First-principles data

r²SCAN gives L21-Ni2TiAl a plasma frequency of 4.42 eV, a rms Fermi velocity of 3.37 ×10⁵ m/s and a resistivity times mean free path of 8.78 ×10⁻¹⁶ Ω m². r²SCAN gives Cr8N [P42/mnm, #136] a plasma frequency of 1.39 eV, a rms Fermi velocity of 1.42 ×10⁵ m/s, a resistivity times mean free path of 40.6 ×10⁻¹⁶ Ω m², a lowest plasma frequency of 1.35 eV, a highest plasma frequency of 1.41 eV and a resistivity times mean free path along best axis of 39.5 ×10⁻¹⁶ Ω m². r²SCAN gives Zn2Ga12Al5 [C2/m, #12] a plasma frequency of 7.05 eV, a rms Fermi velocity of 9.85 ×10⁵ m/s, a resistivity times mean free path of 10.3 ×10⁻¹⁶ Ω m², a lowest plasma frequency of 6.81 eV, a highest plasma frequency of 7.18 eV and a resistivity times mean free path along best axis of 9.93 ×10⁻¹⁶ Ω m². r²SCAN gives Ca3MgRh8 [R3m, #160] a plasma frequency of 4.35 eV, a rms Fermi velocity of 3.35 ×10⁵ m/s, a resistivity times mean free path of 10.0 ×10⁻¹⁶ Ω m², a lowest plasma frequency of 4.15 eV, a highest plasma frequency of 4.44 eV and a resistivity times mean free path along best axis of 9.63 ×10⁻¹⁶ Ω m². r²SCAN gives ScTi3Ru4 [Pmmm, #47] a plasma frequency of 4.91 eV, a rms Fermi velocity of 7.36 ×10⁵ m/s, a resistivity times mean free path of 15.8 ×10⁻¹⁶ Ω m², a lowest plasma frequency of 4.26 eV, a highest plasma frequency of 5.28 eV and a resistivity times mean free path along best axis of 13.4 ×10⁻¹⁶ Ω m². r²SCAN predicts that Sc2TaCo3 [Cmmm, #65] has a plasma frequency of 3.60 eV, a rms Fermi velocity of 4.82 ×10⁵ m/s, a resistivity times mean free path of 19.2 ×10⁻¹⁶ Ω m², a lowest plasma frequency of 2.80 eV, a highest plasma frequency of 4.20 eV and a resistivity times mean free path along best axis of 15.2 ×10⁻¹⁶ Ω m². r²SCAN gives Ti2Ni2Cu3 [C2/m] a plasma frequency of 3.47 eV, a rms Fermi velocity of 3.61 ×10⁵ m/s, a resistivity times mean free path of 15.6 ×10⁻¹⁶ Ω m², a lowest plasma frequency of 2.18 eV, a highest plasma frequency of 4.48 eV and a resistivity times mean free path along best axis of 9.58 ×10⁻¹⁶ Ω m². r²SCAN gives CrNb2Se4 [C2/m, #12] a plasma frequency of 1.23 eV, a rms Fermi velocity of 1.97 ×10⁵ m/s, a resistivity times mean free path of 71.2 ×10⁻¹⁶ Ω m², a lowest plasma frequency of 0.86 eV, a highest plasma frequency of 1.39 eV and a resistivity times mean free path along best axis of 57.3 ×10⁻¹⁶ Ω m². r²SCAN predicts that Fe3Ir [P2/m, #10] has a plasma frequency of 5.42 eV, a rms Fermi velocity of 6.34 ×10⁵ m/s, a resistivity times mean free path of 11.9 ×10⁻¹⁶ Ω m², a lowest plasma frequency of 5.03 eV, a highest plasma frequency of 5.87 eV and a resistivity times mean free path along best axis of 10.0 ×10⁻¹⁶ Ω m². r²SCAN predicts that ZrB [Pnma] has a plasma frequency of 4.40 eV, a rms Fermi velocity of 4.14 ×10⁵ m/s, a resistivity times mean free path of 11.4 ×10⁻¹⁶ Ω m², a lowest plasma frequency of 3.41 eV, a highest plasma frequency of 5.67 eV and a resistivity times mean free path along best axis of 7.31 ×10⁻¹⁶ Ω m². r²SCAN gives Rh4IrPt7 [P-3m1] a plasma frequency of 7.00 eV, a rms Fermi velocity of 4.05 ×10⁵ m/s, a resistivity times mean free path of 4.63 ×10⁻¹⁶ Ω m², a lowest plasma frequency of 6.17 eV, a highest plasma frequency of 7.38 eV and a resistivity times mean free path along best axis of 4.10 ×10⁻¹⁶ Ω m². r²SCAN predicts that Ru2HfIn [Fm-3m, #225] has a plasma frequency of 4.14 eV, a rms Fermi velocity of 3.39 ×10⁵ m/s and a resistivity times mean free path of 10.5 ×10⁻¹⁶ Ω m². r²SCAN gives Ba3Sr3In2Ga [P-62m, #189] a plasma frequency of 1.98 eV, a rms Fermi velocity of 3.68 ×10⁵ m/s, a resistivity times mean free path of 51.4 ×10⁻¹⁶ Ω m², a lowest plasma frequency of 1.12 eV, a highest plasma frequency of 3.04 eV and a resistivity times mean free path along best axis of 24.9 ×10⁻¹⁶ Ω m². r²SCAN predicts that MgAg4Al2 [I4/mmm, #139] has a plasma frequency of 6.50 eV, a rms Fermi velocity of 11.2 ×10⁵ m/s, a resistivity times mean free path of 13.6 ×10⁻¹⁶ Ω m², a lowest plasma frequency of 6.16 eV, a highest plasma frequency of 7.15 eV and a resistivity times mean free path along best axis of 11.1 ×10⁻¹⁶ Ω m². r²SCAN predicts that Y5NiCu4 [P4/mmm] has a plasma frequency of 4.72 eV, a rms Fermi velocity of 5.30 ×10⁵ m/s, a resistivity times mean free path of 12.1 ×10⁻¹⁶ Ω m², a lowest plasma frequency of 3.84 eV, a highest plasma frequency of 5.11 eV and a resistivity times mean free path along best axis of 10.4 ×10⁻¹⁶ Ω m². r²SCAN predicts that Fe4Ni15Pt [P4/mmm, #123] has a plasma frequency of 5.56 eV, a rms Fermi velocity of 4.39 ×10⁵ m/s, a resistivity times mean free path of 9.98 ×10⁻¹⁶ Ω m², a lowest plasma frequency of 5.27 eV, a highest plasma frequency of 5.70 eV and a resistivity times mean free path along best axis of 8.99 ×10⁻¹⁶ Ω m². r2SCAN+rVV10 predicts that MgPtTe2 [Immm, #71] has a plasma frequency of 1.53 eV, a rms Fermi velocity of 4.58 ×10⁵ m/s, a resistivity times mean free path of 101 ×10⁻¹⁶ Ω m², a lowest plasma frequency of 1.03 eV, a highest plasma frequency of 1.84 eV and a resistivity times mean free path along best axis of 73.0 ×10⁻¹⁶ Ω m². r²SCAN gives Li4Sc3US8 [R-3m] a plasma frequency of 0.85 eV, a rms Fermi velocity of 2.40 ×10⁵ m/s, a resistivity times mean free path of 171 ×10⁻¹⁶ Ω m², a lowest plasma frequency of 0.62 eV, a highest plasma frequency of 0.94 eV and a resistivity times mean free path along best axis of 141 ×10⁻¹⁶ Ω m². r²SCAN gives CaCu2Ge2 [I4/mmm, #139] a plasma frequency of 6.01 eV, a rms Fermi velocity of 8.99 ×10⁵ m/s, a resistivity times mean free path of 12.4 ×10⁻¹⁶ Ω m², a lowest plasma frequency of 5.47 eV, a highest plasma frequency of 6.97 eV and a resistivity times mean free path along best axis of 9.60 ×10⁻¹⁶ Ω m². r2SCAN+rVV10 gives PuIF [P4/nmm] a plasma frequency of 1.02 eV, a rms Fermi velocity of 1.11 ×10⁵ m/s, a resistivity times mean free path of 102 ×10⁻¹⁶ Ω m², a lowest plasma frequency of 0.05 eV, a highest plasma frequency of 1.24 eV and a resistivity times mean free path along best axis of 68.8 ×10⁻¹⁶ Ω m². r²SCAN predicts that Ba3LaY2Cu6O14 [Fmm2, #42] has a plasma frequency of 1.74 eV, a rms Fermi velocity of 5.14 ×10⁵ m/s, a resistivity times mean free path of 84.1 ×10⁻¹⁶ Ω m², a lowest plasma frequency of 0.19 eV, a highest plasma frequency of 3.00 eV and a resistivity times mean free path along best axis of 28.4 ×10⁻¹⁶ Ω m². r²SCAN predicts that SrCu2Al [R3m, #160] has a plasma frequency of 5.23 eV, a rms Fermi velocity of 7.14 ×10⁵ m/s, a resistivity times mean free path of 14.6 ×10⁻¹⁶ Ω m², a lowest plasma frequency of 2.53 eV, a highest plasma frequency of 6.15 eV and a resistivity times mean free path along best axis of 11.1 ×10⁻¹⁶ Ω m². r²SCAN gives Y2NiIn8 [P4/mmm, #123] a plasma frequency of 4.87 eV, a rms Fermi velocity of 7.33 ×10⁵ m/s, a resistivity times mean free path of 16.3 ×10⁻¹⁶ Ω m², a lowest plasma frequency of 3.59 eV, a highest plasma frequency of 5.39 eV and a resistivity times mean free path along best axis of 13.6 ×10⁻¹⁶ Ω m². r²SCAN predicts that V5GaB2 [I4/mcm, #140] has a plasma frequency of 2.44 eV, a rms Fermi velocity of 2.40 ×10⁵ m/s, a resistivity times mean free path of 20.8 ×10⁻¹⁶ Ω m², a lowest plasma frequency of 2.16 eV, a highest plasma frequency of 2.57 eV and a resistivity times mean free path along best axis of 19.2 ×10⁻¹⁶ Ω m². r2SCAN+rVV10 predicts that LaY3Bi4 [Cmmm, #65] has a plasma frequency of 1.74 eV, a rms Fermi velocity of 5.86 ×10⁵ m/s, a resistivity times mean free path of 98.0 ×10⁻¹⁶ Ω m², a lowest plasma frequency of 1.69 eV, a highest plasma frequency of 1.85 eV and a resistivity times mean free path along best axis of 88.2 ×10⁻¹⁶ Ω m². r²SCAN predicts that FeIrPt2 [Cmmm, #65] has a plasma frequency of 6.66 eV, a rms Fermi velocity of 5.65 ×10⁵ m/s, a resistivity times mean free path of 7.03 ×10⁻¹⁶ Ω m², a lowest plasma frequency of 6.10 eV, a highest plasma frequency of 7.50 eV and a resistivity times mean free path along best axis of 5.41 ×10⁻¹⁶ Ω m². r²SCAN gives LaCo6Si6 [P6/mmm, #191] a plasma frequency of 3.55 eV, a rms Fermi velocity of 4.38 ×10⁵ m/s, a resistivity times mean free path of 18.1 ×10⁻¹⁶ Ω m², a lowest plasma frequency of 1.86 eV, a highest plasma frequency of 5.57 eV and a resistivity times mean free path along best axis of 7.62 ×10⁻¹⁶ Ω m². r²SCAN gives La3NiPd2Sn3 [P-62m, #189] a plasma frequency of 1.99 eV, a rms Fermi velocity of 3.98 ×10⁵ m/s, a resistivity times mean free path of 50.1 ×10⁻¹⁶ Ω m², a lowest plasma frequency of 1.56 eV, a highest plasma frequency of 2.66 eV and a resistivity times mean free path along best axis of 28.0 ×10⁻¹⁶ Ω m². r²SCAN predicts that FeB-type titanium monosilicide [Pnma, #62] has a plasma frequency of 2.45 eV, a rms Fermi velocity of 3.80 ×10⁵ m/s, a resistivity times mean free path of 32.0 ×10⁻¹⁶ Ω m², a lowest plasma frequency of 2.43 eV, a highest plasma frequency of 2.48 eV and a resistivity times mean free path along best axis of 30.4 ×10⁻¹⁶ Ω m². r²SCAN predicts that Co3PdSb8 [P2/m] has a plasma frequency of 3.41 eV, a rms Fermi velocity of 6.04 ×10⁵ m/s, a resistivity times mean free path of 26.0 ×10⁻¹⁶ Ω m², a lowest plasma frequency of 2.36 eV, a highest plasma frequency of 4.61 eV and a resistivity times mean free path along best axis of 14.4 ×10⁻¹⁶ Ω m². r²SCAN predicts that Mg8Au [I4/mmm, #139] has a plasma frequency of 6.67 eV, a rms Fermi velocity of 10.1 ×10⁵ m/s, a resistivity times mean free path of 11.7 ×10⁻¹⁶ Ω m², a lowest plasma frequency of 6.31 eV, a highest plasma frequency of 7.34 eV and a resistivity times mean free path along best axis of 10.2 ×10⁻¹⁶ Ω m². r²SCAN gives hcp Ir [P63/mmc] a plasma frequency of 9.34 eV, a rms Fermi velocity of 6.58 ×10⁵ m/s, a resistivity times mean free path of 3.92 ×10⁻¹⁶ Ω m², a lowest plasma frequency of 8.78 eV, a highest plasma frequency of 10.38 eV and a resistivity times mean free path along best axis of 2.85 ×10⁻¹⁶ Ω m². Experimentally, Ir (Fm-3m) has a product of resistivity and mean free path of 3.8 10⁻¹⁶ Ω m² (film, 295 K, by Fuchs' model, Fuchs-Sondheimer fit of resistivity against thickness).